Calculated properties

ordered Sn₀.₂₅Si₀.₇₅ [P4̄m2] was studied in r2SCAN, where its volume equals 23.5 Å³/atom.

ordered PbS₀.₅Se₀.₅ [C2/m] was studied in LDA, where its volume equals 26.3 Å³/atom.

Within MACE-MPA-0 (machine-learned potential), F6 K2 Mn1 Na1 [I4/mmm] (under biaxial strain of -2.4% in the (001) plane) is found to have a volume of 15.0 Å³/atom.

Within PBEsol, Au3 Ir1 Pd2 [C2/m] (under biaxial strain of -0.8% in the (100) plane) is found to have a volume of 15.7 Å³/atom.

Within PET-OMat-S (machine-learned potential), ordered W₀.₈Mo₀.₂N [P6̄m2] is found to have a volume of 10.3 Å³/atom.

Within LDA, Ge1 Na6 Se1 [P6̄m2] is found to have a volume of 25.3 Å³/atom.

B4 C4 Cu1 Li3 [P2/m] ([001] axis strained uniaxially by +1.5%) was studied in PBE, where its volume equals 8.1 Å³/atom.

Experimentally, unstrained CuCl (F-43m) has a volume of 19.90 Å³/atom (diffraction). Within RPBE, nantokite (copper monochloride) ([001] axis strained uniaxially by -1%) is found to have a volume of 21.4 Å³/atom.